We ran LDA on WZrGe2Si2 [Amm2] (on the lattice of WMoGe2Si2) and found that its computed electronic band gap is 0.00 eV.
When antiperovskite Ca3PbO [Pm-3m] (at 1 GPa) is calculated with PET-OMAD-S (machine-learned potential), the bulk modulus B is 62 GPa.
We ran GFN1-xTB (tight binding) on ordered InP0.25As0.5Sb0.25 [Cm] ((001) in-plane biaxial strain of -2.25%, no out-of-plane cell relaxation) and found that its ΔE vs. the undeformed cell is 0.590 meV per atom and its avg. in-plane stress (+ = tension) is 0.241 GPa.
When WZn3N4 [Pmn2_1] (under biaxial strain of -3.6% in the (100) plane) is calculated with GGA-PBEsol, the average volume per atom is 11.7 Å^3/atom.
We ran GGA-PBE on Cs2LiInCl6 [Fm-3m] and found that its density is 3.477 g/cm^3, its avg. NN distance rNN is 2.800 Å, its lattice parameter a is 10.47 Å and its avg. NN distance at the Li site (6 neighbors) is 2.673 Å.
When CuZn2GeO4 [R3m] is calculated with GGA-PBE, the density is 5.412 g/cm^3, the avg. NN distance rNN is 1.981 Å, the lattice parameter a is 3.398 Å, the c lattice constant is 30.47 Å and the average distance from the Zn site to its first coordination shell is 2.356 Å.
When Cd [P6/mmm] is calculated with r²SCAN (remark: doubtful), the average Fermi velocity is 13.84 10⁵ m/s.
We ran PBE+D3(BJ) on trigonal Se (-1.5% strain applied along the [1-100] axis) and found that its average volume per atom is 24.2 Å^3/atom. When unstrained Se (P3221) is measured, the volume is 27.10 Å³/atom (diffraction).
When CuPt-ordered InSb0.5As0.5 [R3m] (under biaxial strain of +1.2% in the (0001) plane) is calculated with PET-OMat-S (machine-learned potential), the ΔE vs. the undeformed cell is 2.828 meV per atom and the avg. in-plane stress (+ = tension) is 1.083 GPa.
We ran rev-vdW-DF2 on cinnabar-type HgTe (external pressure of 2 GPa) (remark: without LO-TO splitting) and found that its ω_max(Γ) is 160 cm^-1. As measured, HgTe (zinc blende, F-43m) has a highest zone-centre phonon of 116 cm⁻¹ (film, 1.5 K, resonant Raman scattering).
When ordered Hf0.75Zr0.25O2 [P1] (sheared by +4.5% between the [010] and [001] axes) is calculated with GGA-PBEsol, the computed lowest direct bandgap is 3.919 eV.
We ran GGA-PBE on BiNbLi2O6 [R3] and found that its hole effective mass mh* harmonically averaged over directions is 2.041 m_e.
When HfTa5C3Si3 [Cm] (under biaxial strain of -1% in the (001) plane) is calculated with GGA-PBEsol, the longest center-to-vertex distance in the Si coordination polyhedron is 3.102 Å and the strain component in the direction normal to (001) is 0.928 %.
We ran SCAN on RuFe7 [P-6m2] (external pressure of 4 GPa) (remark: doubtful) and found that its average volume per atom is 10.2 Å^3/atom.
We ran PET-OMAD-S+D3(BJ) (machine-learned potential) on SnSi5C6 [P3m1] and found that its bulk modulus B is 202 GPa.
When Nb2TaGeO8 [Pmm2] (at 8 GPa) is calculated with AM05, the electronic density of states near the Fermi level (within about 0.4 eV) is 0.380 states/eV per atom.